DFT results

Formula  Symmetry  System  Method  Remark  Volume [Å³/atom]  observed
InAl2N3  P3m1  -  PET-OMat-S (machine-learned potential)  -  12.3  -
Zr2PtPdSi2  P-6m2  -  mBEEF  doubtful: it relaxed to a cell whose proportions differ from the given one's by over 8%  17.1  -
BaCuBiTe3  P21/m  -  DFT (PBEsol)  -  32.5  -
monoclinic WO3  P21/c  +3% uniaxial strain along [010]  DFT (PBEsol)  -  14.0  unstrained WO3 (P21/c): volume = 13.24 Å³/atom (diffraction)
C3FN  P21/m  -  HSE06+D3  -  16.3  -
CuPN2  I-42d  -  GAM  -  10.0  -
Sc2InS  R3m  -  DFT (PBEsol)  -  20.3  -
α-Sn  Fd-3m  +4.5% biaxial strain in the (001) plane  r²SCAN+D3(BJ)  -  36.4  unstrained Sn (Fd-3m): volume = 34.19 Å³/atom (diffraction)
rocksalt TiC  Fm-3m  -  DFT (r2SCAN)  -  10.1  volume = 10.13 Å³/atom (diffraction)
Hf3Ru2Cu  P4/mmm  -  SevenNet-l3i5 (machine-learned potential)  -  17.3  -
CaRh2GaSi  I4mm  at 5 GPa  DFT (r2SCAN)  -  16.7  -
TiIn  P4/mmm  -  MS2  -  18.6  -